First-principles data

HSE06 predicts that an iridium dopant on a platinum site in L12 Pt3In in No. 221 (substitution level 1/24) has a density of states within about 0.4 eV of the Fermi level of 0.548 states/eV per atom.
HSE06 gives a neutral Fe-on-Nb antisite in Nb2FeB2 in P4/mbm (30-atom cell) a density of states within about 0.4 eV of the Fermi level of 0.262 states/eV per atom, a spin polarisation near the Fermi level of 3.20 %, a net spin moment of the cell of 17.88 μB and a largest spin moment on one atom of 3.214 μB.
r²SCAN+rVV10 predicts that Y3PtAl3Ge2 in No. 189 has a density of states within about 0.4 eV of the Fermi level of 0.374 states/eV per atom.
r²SCAN gives Mg10NiRh7Bi2 in No. 44 (intermediate defect pair) a density of states within about 0.4 eV of the Fermi level of 0.445 states/eV per atom and an interaction energy of the pair (negative for attraction) of -0.012 eV.
GFN1-xTB (tight binding) predicts that NbMoSe4 in No. 8 (remark: doubtful: it relaxed to a cell whose proportions differ from the given one's by over 8%) has a density of states within about 0.4 eV of the Fermi level of 0.608 states/eV per atom.
LDA gives a neutral zinc-on-sulfur antisite defect (next to 3 Al and 1 Zn) in ZnAl5S8 in No. 119 (calculated in a cell of 28 atoms) a density of states within about 0.4 eV of the Fermi level of 0.190 states/eV per atom.
N12 predicts that Zr7C3N4 in No. 8 has a density of states within about 0.4 eV of the Fermi level of 0.237 states/eV per atom.
r²SCAN predicts that a neutral Pd vacancy in Zr3PdZn2 in P4/mmm (24-atom cell) has a density of states within about 0.4 eV of the Fermi level of 0.772 states/eV per atom.
vdW-DF-cx predicts that a copper dopant on a nickel site (site 3 of 3) in Ca2IrNi4Sb3 in No. 21 (substitution level 1/12) has a density of states within about 0.4 eV of the Fermi level of 0.808 states/eV per atom.
MS0 gives a sulfur dopant on a carbon site in cubic titanium(IV) carbide (substitution level 1/27) a density of states within about 0.4 eV of the Fermi level of 0.160 states/eV per atom.
r²SCAN+SOC predicts that a neutral gallium-on-lanthanum antisite defect in La2PdZn4Ga3 in No. 115 (calculated in a cell of 30 atoms) has a density of states within about 0.4 eV of the Fermi level of 0.418 states/eV per atom.
r²SCAN+D3(BJ) predicts that a neutral O interstitial in LaPdIn4Ga2 in P4/mmm (32-atom cell) has a density of states within about 0.4 eV of the Fermi level of 0.277 states/eV per atom.
r²SCAN gives Ba2AuCu in Pmc21 a density of states within about 0.4 eV of the Fermi level of 0.659 states/eV per atom.
HSE03 gives a neutral magnesium-site vacancy in Mg2NiCu3 in No. 166 (calculated in a cell of 24 atoms) a density of states within about 0.4 eV of the Fermi level of 0.318 states/eV per atom.
HSE06 predicts that a neutral copper-site vacancy in Cu3AsS4 in No. 215 (calculated in a cell of 32 atoms) has a density of states within about 0.4 eV of the Fermi level of 0.274 states/eV per atom.
rev-vdW-DF2 gives a neutral nickel-site vacancy in SrCa2LaNi in No. 123 (calculated in a cell of 30 atoms) a density of states within about 0.4 eV of the Fermi level of 1.035 states/eV per atom.
PBEsol predicts that vanadyl molybdate in No. 85 has a density of states within about 0.4 eV of the Fermi level of 0.289 states/eV per atom, a spin polarisation near the Fermi level of 11.08 % and a largest spin moment on one atom of 0.180 μB. As measured, it has an ordered moment of 0.41 μB (for V, 2 K, neutron powder diffraction).
HSE12 predicts that a platinum dopant on an iridium site in BaIr2RhGa4 in No. 166 (substitution level 1/8) has a density of states within about 0.4 eV of the Fermi level of 0.289 states/eV per atom.
TM predicts that a neutral La vacancy (site 3 of 3) in La5InAl4 in P4/mmm (40-atom cell) has a density of states within about 0.4 eV of the Fermi level of 0.667 states/eV per atom.
EV93 gives a scandium dopant on an iron site in linzhiite (iron disilicide) (with 12.5% scandium) a density of states within about 0.4 eV of the Fermi level of 0.442 states/eV per atom, a spin polarisation near the Fermi level of 20.40 %, a net spin moment of the cell of 2.92 μB and a largest spin moment on one atom of 0.527 μB.
HSE06 gives a tantalum dopant on a niobium site in ZrNbAlC in No. 186 (substitution level 1/8) a density of states within about 0.4 eV of the Fermi level of 0.263 states/eV per atom.
PBEsol predicts that Ag substituting for Pt (6-fold site) in Y6Pt13Ga4 in Im-3m (1 in 26) has a density of states within about 0.4 eV of the Fermi level of 0.422 states/eV per atom.
r²SCAN gives barium silicide in No. 191 a density of states within about 0.4 eV of the Fermi level of 0.519 states/eV per atom.
r²SCAN-L predicts that La2Pd3AlSi4 in No. 115 has a density of states within about 0.4 eV of the Fermi level of 0.344 states/eV per atom.
r²SCAN gives CoCu2Al4 in C2/m a density of states within about 0.4 eV of the Fermi level of 0.496 states/eV per atom.
r²SCAN gives PtCu2Al in P4/mmm a density of states within about 0.4 eV of the Fermi level of 0.352 states/eV per atom.
LDA predicts that a palladium dopant on a platinum site in Ru4Pt in No. 194 (with 25% palladium) has a density of states within about 0.4 eV of the Fermi level of 0.909 states/eV per atom.
SG4 gives neutral hydrogen at an interstitial site in ZrRh5P in No. 123 (calculated in a cell of 28 atoms) a density of states within about 0.4 eV of the Fermi level of 0.663 states/eV per atom.
HSE06 gives a lithium dopant on a ruthenium site in Ru2Al3 in No. 139 (with 10% lithium) a density of states within about 0.4 eV of the Fermi level of 0.212 states/eV per atom.
PBEsol gives NbW5CN5 in No. 6 a density of states within about 0.4 eV of the Fermi level of 0.411 states/eV per atom.
rVV10 gives a neutral palladium-on-molybdenum antisite defect (next to 1 Mo and 11 Pd) in Mo3Pd13 in No. 38 (calculated in a cell of 32 atoms) a density of states within about 0.4 eV of the Fermi level of 1.002 states/eV per atom.
r²SCAN predicts that a copper dopant on a nickel site in RuCoNi2Si8 in No. 69 (substitution level 1/4) has a density of states within about 0.4 eV of the Fermi level of 0.244 states/eV per atom.